{"compound": "YLu₃Cu₄C₄", "space_group": "Amm2, no. 38", "method": "r2SCAN+D3(BJ)", "volume [Å³ per atom]": 14.8}
{"compound": "MnFe₂", "space_group": "Cmcm, no. 63", "method": "DFT-HSE06", "volume [Å³ per atom]": 9.7}
{"compound": "MoIrCo₅Al", "space_group": "Amm2, no. 38", "system": "-1% (100) biaxial strain", "method": "DFT-r2SCAN", "volume [Å³ per atom]": 11.5}
{"compound": "cadmium gallium telluride", "space_group": "P4̄2m, no. 111", "method": "DFT-r2SCAN", "volume [Å³ per atom]": 32.8, "lab value": "CdGa2Te4 (I-4): volume = 31.32 Å³/atom (diffraction)"}
{"compound": "Ti3Ir", "space_group": "P4/mmm", "method": "DFT-HSE06", "volume [Å³ per atom]": 15.4, "lab value": "Ti3Ir (Pm-3n): volume = 15.71 Å³/atom (diffraction)"}
{"compound": "ordered Ga₀.₂₅Al₀.₇₅N", "space_group": "C2/m, no. 12", "method": "SevenNet-l3i5 (machine-learned potential)", "volume [Å³ per atom]": 8.7}
{"compound": "rock-salt cadmium(II) oxide", "method": "DFT (LDA)", "volume [Å³ per atom]": 12.4, "lab value": "volume = 12.94 Å³/atom (diffraction)"}
{"compound": "Cu3Au-type Ni₃In", "system": "non-spin-polarized", "method": "DFT-r2SCAN", "volume [Å³ per atom]": 12.6}
{"compound": "Sn4C2TeSe", "space_group": "P-6m2", "system": "at 6 GPa", "method": "r2SCAN+SOC", "volume [Å³ per atom]": 19.1}
{"compound": "CuRuAl2", "space_group": "P4/mmm", "method": "PET-OMat-S (machine-learned potential)", "volume [Å³ per atom]": 13.4}
{"compound": "HfTi₃C₃Si", "space_group": "R3m, no. 160", "method": "DFT-r2SCAN", "volume [Å³ per atom]": 12.3}
{"compound": "NiAlF₆", "space_group": "R3̄, no. 148", "method": "DFT-PBEsol", "remark": "doubtful", "volume [Å³ per atom]": 10.7}
{"compound": "Zn₃SnHg₂S₆", "space_group": "P1, no. 1", "method": "MACE-MPA-0 (machine-learned potential)", "volume [Å³ per atom]": 24.2}
{"compound": "InMnGaCl₆", "space_group": "P312, no. 149", "system": "↑↓↑↓ spin stacking of (0001) planes", "method": "DFT-PBEsol", "volume [Å³ per atom]": 26.5}
{"compound": "wurtzite-derived Mg₂PN₃", "system": "+0.75% uniaxial deformation along [001]", "method": "DFT-r2SCAN", "volume [Å³ per atom]": 10.8, "lab value": "unstrained Mg2PN3 (Cmc21): volume = 10.87 Å³/atom (diffraction)"}
{"compound": "ordered Ga₂.₅Al₀.₅NSb₂", "space_group": "P3m1, no. 156", "method": "PET-MAD-S 1.6 (machine-learned potential)", "volume [Å³ per atom]": 22.8}
{"compound": "Cd₂Zn₄STe₂Se₃", "space_group": "Cm, no. 8", "system": "-1% (001) biaxial strain", "method": "Stillinger-Weber (force field)", "volume [Å³ per atom]": 25.5}
{"compound": "Al₆NP₄As", "space_group": "P3m1, no. 156", "system": "at 4 GPa", "method": "MS1", "volume [Å³ per atom]": 18.6}
{"compound": "PuPt2", "space_group": "Fd-3m", "method": "DFT (LDA)", "volume [Å³ per atom]": 17.9, "lab value": "volume = 18.53 Å³/atom (diffraction)"}
{"compound": "ScBi2Sb", "space_group": "Cmc21", "method": "DFT-HSE06", "volume [Å³ per atom]": 27.4}
{"compound": "Ca5PdAg4", "space_group": "P4/mmm", "system": "+0.5% uniaxial strain along [100]", "method": "DFT-HSE06", "volume [Å³ per atom]": 25.5}
{"compound": "CrPt₂Cd", "space_group": "P4/mmm, no. 123", "system": "-2.4% uniaxial deformation along [110]", "method": "DFT-PBEsol", "volume [Å³ per atom]": 15.0}
{"compound": "La₂RhCuB₂N₂", "space_group": "P4̄m2, no. 115", "method": "PET-OMat-S (machine-learned potential)", "volume [Å³ per atom]": 13.8}
{"compound": "Cr8Ir", "space_group": "I4/mmm", "system": "-1.5% uniaxial strain along [001]", "method": "PET-OMat-S (machine-learned potential)", "volume [Å³ per atom]": 11.9}